Simulation summary

Sc4AsTeSeS [Imma], Imma-ordered, unlike-pair fraction 50% | MACE-MPA-0 (machine-learned potential) | cell volume per atom 21.1 A^3/atom
CrRePt6 [P4/mmm] | rMS-RPBEl | cell volume per atom 14.8 A^3/atom
wolframite-type ZnWO4 | DFT (r2SCAN) | cell volume per atom 11.0 A^3/atom; vs lab value: volume = 11.03 Å³/atom (diffraction)
C8H4Cr2Se8P2 [Cmce] | rVV10 | cell volume per atom 22.1 A^3/atom
Ag2Ga2SSe3 [P1], P1 order with 67% unlike pairs | PET-OMat-S (machine-learned potential) | cell volume per atom 24.8 A^3/atom
Zn2EuSb2 [P-3m1] | DFT (r2SCAN) | cell volume per atom 26.4 A^3/atom
Ba2ZnO3 [Immm], +1% uniaxial strain along [100] | PBEsol+D3(BJ) | cell volume per atom 16.9 A^3/atom; vs lab value: unstrained Ba2ZnO3 (C2/c): volume = 17.36 Å³/atom (diffraction)
Ti3Ru4 [I4/mmm] | AM05 | cell volume per atom 14.1 A^3/atom
Cu3Ag [I4/mmm] | r2SCAN+SOC | cell volume per atom 12.9 A^3/atom
TaAl8 [I4/mmm] | hybrid DFT (HSE06) | cell volume per atom 16.3 A^3/atom
CaPtS3 [P63/mmc] | DFT (r2SCAN) | cell volume per atom 21.9 A^3/atom
Mg2HgBeTe4 [P3m1] | DFT (PBEsol) | cell volume per atom 30.8 A^3/atom
ordered Sn0.5Ge0.5Se0.25Te0.75 [I4/mmm] | PET-OMAD-S (machine-learned potential) | cell volume per atom 27.3 A^3/atom
Nb6WPd [I4/mmm] | HISS | cell volume per atom 17.1 A^3/atom
ScGe2SbTe5 [P3m1], at 2 gigapascals | DFT-LDA | cell volume per atom 27.1 A^3/atom
Ni2CuAl [Pmmn] | DFT (PBEsol) | cell volume per atom 11.2 A^3/atom
SnTiCl6 [Fm-3m] | rSCAN | cell volume per atom 33.8 A^3/atom
γ-Ge3N4 [Fd-3m] | PET-OMAD-S (machine-learned potential) | cell volume per atom 9.9 A^3/atom
PbO2 [I41/amd] | DFT (r2SCAN) | cell volume per atom 16.0 A^3/atom; vs lab value: PbO2 (P42/mnm): volume = 13.87 Å³/atom (diffraction)
C10H2I2O2S2 [P21/c], at 4.5 gigapascals | HSE06+D3(BJ) | cell volume per atom 13.2 A^3/atom; vs lab value: C10H2I2O2S2 (P21/c) at ambient pressure: volume = 16.37 Å³/atom (93 K, diffraction)
TaCu3 [P63/mmc] | SevenNet-0 (machine-learned potential) | cell volume per atom 13.0 A^3/atom
gamma-Ca2SiO4 | MACE-MPA-0 (machine-learned potential) | cell volume per atom 14.2 A^3/atom; vs lab value: volume = 13.72 Å³/atom (diffraction)
Ca3CdO [Pm-3m] | hybrid DFT (HSE06) | cell volume per atom 23.5 A^3/atom
laitakarite (Bi4Se3) | rVV10 | cell volume per atom 31.9 A^3/atom; vs lab value: volume = 30.08 Å³/atom (diffraction)
PuSe [Pm-3m] | MS0 | cell volume per atom 22.1 A^3/atom; vs lab value: PuSe (Fm-3m): volume = 24.05 Å³/atom (diffraction)
Zr4CrN5 [R-3m] | DFT (r2SCAN) | cell volume per atom 11.4 A^3/atom
CoTe5 [Cmmm] | DFT (PBEsol) | cell volume per atom 27.4 A^3/atom
SrTaNO2 [Pmc21], -2% uniaxial strain parallel to [010] | PET-MAD-S 1.6 (machine-learned potential) | cell volume per atom 13.1 A^3/atom
CTe2 [R-3c], at 1 gigapascals | rVV10 | cell volume per atom 30.8 A^3/atom
PbHg3S2Se2 [Fmm2] | DFT (PBEsol) | cell volume per atom 29.1 A^3/atom
Mo2NiPt [Pmm2] | hybrid DFT (HSE06) | cell volume per atom 13.9 A^3/atom
MoRu [Pm-3m] | DFT (PBEsol) | cell volume per atom 14.6 A^3/atom